formula & symmetry & case & experiment & method & remark & result \\
\hline
Be$_3$CdS$_3$Se & R3m & - & - & PBE+D3 & - & average electron effective mass 0.41 m₀ \\
24R-SiC & R3m & - & volume 10.37 Å³/atom (24-layer polytype, diffraction) & PET-MAD-S 1.6 (machine-learned potential) & - & V/N 10.3 Å^3/atom \\
AlGaO$_3$ & R32 & - & AlGaO3 (alloy, R-3c): band gap 6.45 eV (film, XPS energy-loss onset) & HSE06@PBE & - & calculated bandgap 5.47 eV \\
Cu2ZnSnSe4 & I-42m & +0.5% biaxial strain in the (100) plane & unstrained Cu2ZnSnSe4 (kesterite, I-4): band gap 0.96 eV (direct, at zone centre, optical absorption) & HSEsol & - & calculated bandgap 0.38 eV \\
MgCdZn8O10 & P3m1 & +2% uniaxial strain along [1-100] & - & vdW-DF-C09 & - & calculated bandgap 0.30 eV \\
SnGeO$_4$ & Cmmm & +1.5% (010) biaxial strain & - & WC & doubtful: the result may owe much to the strain of another method's geometry & calculated lowest direct bandgap 0.188 eV \\
Zn$_2$SSe & P3m1 & - & - & PBEsol & - & elastic tensor component C$_{33}$ 133.0 GPa; elastic tensor component C$_{44}$ 26.64 GPa \\
quartz (silica) & P3$_2$21 & +2.4% (0001) biaxial strain & - & non-SCC DFTB (tight binding) & - & strain-induced change in total energy 3.235 meV/atom; direction-averaged in-plane stress σ$_{ip}$ (positive for tension) 1.668 GPa \\
CsRbCu2Hf2N4 & I-42m & +1% biaxial strain in the (001) plane & - & optB88-vdW & - & calculated bandgap 0.27 eV \\
CdZn$_3$S$_2$Te$_2$ & P-4m2 & +1.6% (001) biaxial strain & - & LDA & - & average electron effective mass 0.07 m₀ \\
Hf$_2$Ru$_2$VN$_5$ & I4/mmm & same cell size and shape as Hf$_2$Ti$_2$VN$_5$ & - & PW91 & - & spin polarisation of the electronic states near the Fermi level 34.48 %; maximum site-projected spin moment 0.920 μB \\
Rb$_2$SnBrClI$_4$ & I4mm & same cell size and shape as Cs$_2$SnBrClI$_4$ & - & PBE0@PBE & - & calculated bandgap 1.98 eV \\